Cu$_3$TiS$_4$ [I$\bar{4}$2m, tetragonal] was studied in DFT-HSE06, where its theoretical E$_{gap}$ equals 0.00 eV.
YAgSiS$_4$ [P2$_1$/m, monoclinic] was studied in DFT-HSE06, where its theoretical E$_{gap}$ equals 2.88 eV. As measured, YAgSiS4 (P21/c) has a band gap of 3.18 eV.
Nb$_5$Mo$_4$Cu [P4/mmm, tetragonal] was studied in DFT-r2SCAN, where its theoretical E$_{gap}$ equals 0.00 eV.
Within DFT-HSE06, K$_4$SnSb$_2$F$_{14}$ [P$\bar{1}$, triclinic] is found to have a theoretical E$_{gap}$ of 5.73 eV.
CaLaGa$_3$S$_7$ [P2$_1$, monoclinic] was studied in DFT-r2SCAN, where its theoretical E$_{gap}$ equals 2.70 eV.
Within DFT-HSE06, K4Sm3NpS8 [R-3m] (remark: 4f levels left out) is found to have a theoretical E$_{gap}$ of 1.83 eV.
Within DFT-HSE06, Na$_3$ErY$_2$S$_6$ [C2/m, monoclinic] (remark: 4f levels left out) is found to have a theoretical E$_{gap}$ of 3.26 eV.
Within DFT-HSE06, FeMo$_3$S$_4$ [P$\bar{1}$, triclinic] is found to have a theoretical E$_{gap}$ of 1.24 eV.